Simulation summary

Y3Ir (Cmcm), at 6 GPa; DFT-PBEsol; calculated band gap 0.00 eV [measured: Y3Ir (Pnma) at ambient pressure: band gap = 0 eV (metallic, no gap)]
BaSr2Lu2O6 (I4/mmm, no. 139), on the lattice of BaSr2Sc2O6; hybrid DFT (HSE06); calculated band gap 4.00 eV